Computed values

Within SCAN+rVV10, monoclinic SnHg2TeSSe (P21, monoclinic) (at a pressure of 3 GPa) is found to have a calculated band gap of 0.00 eV.
When unstrained Ag2GeS3 (Cmc21) is measured, the band gap is 1.98 eV (optical absorption edge). monoclinic Ag2GeS3 (Cc, monoclinic) ((010) biaxial strain, ε = -0.5%) was studied in HSE03, where its calculated band gap equals 1.43 eV.
Within HSEsol, orthorhombic Pt3Cu2Ge (Cmmm, orthorhombic) is found to have a calculated band gap of 0.00 eV.
Within DFT-LDA, monoclinic Hg2Sn2As3Sb (C2, monoclinic) is found to have a calculated band gap of 0.00 eV.
Within HSE12, orthorhombic Hf3PbO8 (Immm, orthorhombic) (-3% (001) biaxial strain, out-of-plane dimension fixed) is found to have a calculated band gap of 4.09 eV.
Within HSE06 hybrid DFT, Cs3Br2Cl (Cmcm) is found to have a calculated band gap of 5.50 eV.
tetragonal Rb5LiSOTe (P4mm, tetragonal) was studied in HSE06 hybrid DFT, where its calculated band gap equals 2.45 eV.
Within GGA-PBEsol, Hg8SSe7 (P3m1) is found to have a calculated band gap of 0.00 eV.